Calculated properties

AlAs | PBE0 (remark: without LO-TO splitting) | highest phonon wavenumber at q = 0 (without LO–TO splitting): 362 cm^-1 [measured: highest zone-centre phonon 363 cm⁻¹ (zinc blende, Raman)]
beta-SnAg8Se6 | r2SCANh (remark: it relaxed far from the starting structure) | calculated band gap: 0.8 eV [measured: band gap 0.82 eV]